Within revPBE+D3, rock-salt EuS is found to have a B_0 of 56 GPa. Experiment gives it a bulk modulus of 61 GPa (high-pressure compression).